| Formula | Symmetry | System | experimental value | Theory | Remark | Theoretical VBM–CBM gap [eV] |
|---|---|---|---|---|---|---|
| HfPdGeSi | Pmn2<sub>1</sub>, #31 | - | - | optB86b-vdW | - | 0.0 |
| Pb<sub>2</sub>CdSe<sub>3</sub> | C2/m, #12 | - | - | HSE | - | 0.8 |
| BaFe<sub>2</sub>PAs | I4mm, #107 | -1.5% [100] uniaxial strain | - | r²SCAN | - | 0.0 |
| BaAg<sub>2</sub>Sn<sub>3</sub> | P6/mmm, #191 | - | - | PBEsol+SOC | - | 0.0 |
| SrBeSbH | P3m1 | +3% uniaxial strain along [0001] | - | HSE | - | 1.9 |
| HfTaIn<sub>4</sub> | P4/mmm, #123 | -2% (001) biaxial strain | - | HSE | - | 0.0 |
| AlSiO<sub>3</sub> | P-31m, #162 | - | - | HSE | - | 6.8 |
| GaPOS<sub>3</sub> | P1, #1 | -2.4% [001] uniaxial strain | - | HSE | - | 4.1 |
| wurtz-stannite CdCu<sub>2</sub>SiS<sub>4</sub> | - | same cell size and shape as MnCu<sub>2</sub>SiS<sub>4</sub> | unstrained CdCu2SiS4 (wurtz-stannite, Pmn21): band gap 2.45 eV (300 K, indirect) | optB86b-vdW+U | - | 1.7 |
| LiScAuTl | F-43m | - | - | HSE | - | 0.3 |
| ordered Ca<sub>2</sub>NCl<sub>0.5</sub>I<sub>0.5</sub> | P-6m2, #187 | uniaxial [11-20] strain of -3%, laterally clamped | - | GW (G0W0 from r2SCAN) | - | 3.8 |
| ordered Ta<sub>4</sub>CoSi<sub>0.5</sub>Ge<sub>0.5</sub> | P422, #89 | - | - | r²SCAN | - | 0.0 |
| Cs<sub>3</sub>Ga<sub>3</sub>Sb<sub>2</sub>AsH<sub>3</sub> | R3, #146 | - | - | MS1 | - | 0.8 |
| PbSnS3 | C2/m | on the lattice of BaSnS3 | unstrained PbSnS3 (orthorhombic, Pnma): band gap 1.05 eV | GLLB-SC | - | 1.5 |
| TiCoPtCu | F-43m, #216 | - | - | HSE | - | 0.0 |
| PbSTe | P63mc | - | - | HSEsol | - | 0.0 |
| VW3CN3 | Pmm2 | - | - | HSE | - | 0.0 |
| MoWS6 | P4/n | - | - | HSE | - | 1.9 |
| ZrSn<sub>2</sub>S<sub>2</sub>Se<sub>4</sub> | P3m1, #156 | +2.4% [0001] uniaxial strain | - | HSEsol | - | 1.1 |
| MoRu<sub>3</sub> | I4/mmm, #139 | - | - | rev-vdW-DF2 | - | 0.0 |
| LiO | P-6m2, #187 | - | LiO (P63/mmc): optical gap 3.0 eV (powder, 295 K, UV/Vis diffuse reflectance) | HSE | - | 3.7 |
| LiCa<sub>4</sub>Ga<sub>3</sub>N<sub>6</sub> | Im-3m, #229 | - | - | GGA-PBEsol | - | 0.7 |
| Nb<sub>4</sub>B<sub>2</sub>SnAs | P-6m2, #187 | - | - | HSE | - | 0.0 |
| pyrite-type PtBi2 | Pa-3 | - | band gap 0 eV (a metal, no gap) | WC | - | 0.0 |
| Sn3S4Se2 | C2/m | -3% uniaxial strain along [010] | - | HSE12 | - | 1.5 |
| ordered ScIn<sub>0.5</sub>Ga<sub>0.5</sub>O<sub>3</sub> | P-3m1, #164 | at p = 3 GPa | - | DD-r2SCANH | - | 4.9 |
| LiPbNO | R3m | - | - | HSE | - | 0.7 |
| ZnGa<sub>2</sub>Se<sub>4</sub> | P-42m, #111 | - | ZnGa2Se4 (phase not stated): band gap 2.2 eV (298 K, approximate) | HSE | - | 2.1 |
| HfSnS<sub>4</sub> | P-3m1, #164 | same cell size and shape as HfTiS<sub>4</sub> | - | DD-RSH-CAM | - | 1.7 |
| ScTaP2 | I41/amd | - | - | MVS | - | 0.0 |
| Ir<sub>3</sub>Cu | R-3m, #166 | same cell size and shape as Ir<sub>3</sub>Pt | - | HSE03 | - | 0.0 |
| TlAsTe2 | R3m | - | TlAsTe2 (amorphous): optical gap 0.62 eV (300 K) | GGA-PBEsol | doubtful: the gap is so narrow that the bands may be crossed or inverted | 0.1 |